First-principles data

We ran DFT-PBEsol on LaSn2 [Cmmm] and found that its cell volume per atom is 27.8 A^3/atom.

When Li2AgSn [Fm-3m, No. 225] is calculated with DFT (LDA) (remark: doubtful), the electronic density of states near the Fermi level (within about 0.4 eV) is 0.276 states/eV per atom.

We ran HSE06@PBE on the (100) facet of Sn2ZnO3 [C2/m, No. 12] (8.9 Å film) and found that its calculated band gap E_g is 2.74 eV.

When MoTeSe [C2/m, No. 12] is calculated with rev-vdW-DF2, the cell volume per atom is 23.1 A^3/atom.

We ran HSE03 on Sc2ZnGeO6 [R3] and found that its calculated largest spacing between adjacent energy levels near the Fermi level is 4.766 eV and its calculated HOMO-LUMO gap is 4.766 eV.

When the (100) facet of CoAuPb4 [I422, No. 97] (6.9 Å film) is calculated with SevenNet-l3i5 (machine-learned potential), the surface formation energy is 0.21 J/m2.

We ran DFT (LDA) on MgCdZnO3 [Cm, No. 8] (remark: doubtful: it includes the strain energy of another functional's geometry) and found that its formation energy per atom is -1.79 eV atom⁻¹.

When the (001) facet of B20 nickel monosilicide (8.9 Å film) is calculated with PW91, the calculated band gap E_g is 0.00 eV. In the lab, bulk NiSi (Pnma) shows a band gap of 0 eV (a metal, no gap).

When the neutral point defect V_S (site 2 of 3) in ordered AlSe0.25S0.75 [P3m1, No. 156] (32-atom cell, from the pure elements) is calculated with PET-OMat-S+D3(BJ) (machine-learned potential), the defect formation energy is 3.90 eV.

We ran DFT-PBE on the (100) facet of ordered Sn0.5Ge0.5O2 [P-421m, No. 113] (4.6 Å film) (remark: doubtful: it includes the strain energy of another functional's geometry) and found that its surface formation energy is 0.79 J/m2.

When a nanosheet of ordered BiCl1.5I1.5 is calculated with HSE06@PBE (remark: doubtful), the electron affinity is 3.77 eV.

When the (11-20) facet of Na2LiSbO4 [P-6m2, No. 187] (7.2 Å film) is calculated with MACE-MPA-0 (machine-learned potential), the surface formation energy is 0.21 J/m2.

When a nanosheet of cadmium dichloride (CdCl2) [R-3m, No. 166] (2 layers) is calculated with rev-vdW-DF2, the cleavage energy E_cl is 0.20 J/m2.

When the (11-20) facet of ordered In0.75Al0.25P [P3m1, No. 156] (6.1 Å film) is calculated with DFT-PBEsol, the mean NN distance is 2.453 Å, the film thickness t from the outermost nuclear positions is 4.606 Å and the minimum nearest-neighbour distance is 2.312 Å.

When L12 TaCo3 [Pm-3m, No. 221] is calculated with DFT-PBEsol, the electronic density of states near the Fermi level (within about 0.2 eV) is 0.978 states/eV per atom and the average band velocity magnitude at E_F is 2.592 10⁵ m/s.

We ran MACE-MPA-0+D3(BJ) (machine-learned potential) on ordered AgBr0.25Cl0.25I0.5 [I4mm, No. 107] (remark: doubtful: it relaxed to a cell whose proportions differ from the given one's by over 8%) and found that its Hill-averaged shear modulus G_H is 5.33 GPa, its aggregate Young's modulus Y (VRH) is 14.24 GPa, its highest phonon frequency at q = 0 for the cell used in the calculation is 180.4 cm-1, its enthalpy of mixing ΔH_mix from the P4mm end members Ag2ClI and Ag2BrI is 4.798 meV atom⁻¹ and its Poisson's ratio from the Hill-averaged bulk and shear moduli is 0.336.

When the (110) surface of HfTiSi4 [F222] (8.4 Å film) is calculated with DFT-r2SCAN, the surface formation energy is 2.20 J/m2.

We ran DFT-PBEsol on the (100) facet of In2GaAs3 [I-4m2, No. 119] (6.3 Å film) and found that its mean NN distance is 2.552 Å, its film thickness t from the outermost nuclear positions is 4.819 Å and its minimum nearest-neighbour distance is 2.458 Å.

When HfZrTiGeO8 [I-4] is calculated with DFT-r2SCAN (remark: doubtful: it includes the strain energy of another functional's geometry), the enthalpy of mixing ΔH_mix from the I-4 end members HfZrGe2O8 and HfZrTi2O8 is -7.443 meV atom⁻¹.

When eta2-AlCu is calculated with WC (remark: doubtful: it includes the strain energy of another functional's geometry), the formation energy per atom is -0.23 eV atom⁻¹. When it is measured, the formation enthalpy is -9.5 kcal/mol (298 K).

We ran DFT-PBEsol on ScB2 [Cmmm] and found that its electronic density of states near the Fermi level (within about 0.4 eV) is 0.294 states/eV per atom, its direction-averaged ω_p is 5.646 eV and its mean ρ_0 × λ over crystal directions is 9.768 10⁻¹⁶ Ω m².

When a neutral Zr vacancy in HfZrSi2O8 [I-4] (60-atom cell) is calculated with PW91, the net μ_spin per cell is 4 μ_B and the largest on-site spin moment is 0.461 μ_B.

We ran DFT-PBE on the (11-20) facet of wurtzite boron nitride (6.4 Å film) and found that its calculated minimum direct band gap is 4.013 eV. Experimentally, BN (hexagonal (h-BN), P63/mmc) has a smallest direct gap of 6.45 eV (film, doped, 300 K, photocurrent excitation spectroscopy).

When the point defect Se_P (next to 3 Mn and 6 Ni) in MnNiP [P-62m, No. 189] (16.7% Se) is calculated with r²SCAN+rVV10, the electronic density of states near the Fermi level (within about 0.4 eV) is 0.569 states/eV per atom, the spin polarization near the Fermi level is -15.04 %, the net μ_spin per cell is 18.74 μ_B and the largest on-site spin moment is 3.218 μ_B.

We ran SevenNet-0 (machine-learned potential) on PtNiCuAl2 [P3m1] and found that its formation energy per atom is -0.58 eV atom⁻¹.

We ran DFT-r2SCAN on Hf2WTiC4 [C2/m] and found that its electronic density of states near the Fermi level (within about 0.2 eV) is 0.292 states/eV per atom.

We ran DFT-PBE on ordered Ge0.5Sn0.25Si0.25O2 [P-1, No. 2] and found that its mean Sn–neighbor distance (6 nearest neighbors) is 2.049 Å.

We ran PBE+D3(BJ) on a nanosheet of Sb2Se2Te [R3m, No. 160] (3 layers) and found that its cleavage energy E_cl is 0.49 J/m2.

When the (11-20) facet of bismuth antimonide (BiSb) [R3m, No. 160] (11.1 Å film) is calculated with WC (remark: doubtful: it includes the strain energy of another functional's geometry), the surface formation energy is 0.45 J/m2.

We ran DFT-HSE06 on Li3NbS4 [P-43m, No. 215] and found that its calculated largest spacing between adjacent energy levels near the Fermi level is 3.796 eV and its calculated HOMO-LUMO gap is 3.796 eV.

When the point defect Sb_Si in Y3Si2I [P-3m1, No. 164] (1 in 8) is calculated with DFT-PBEsol, the ΔE_sub is -1.04 eV.

We ran DFT-r2SCAN on the (0001) facet of Fe3Co2 [R-3m, No. 166] (4.1 Å film) and found that its calculated band gap E_g is 0.00 eV.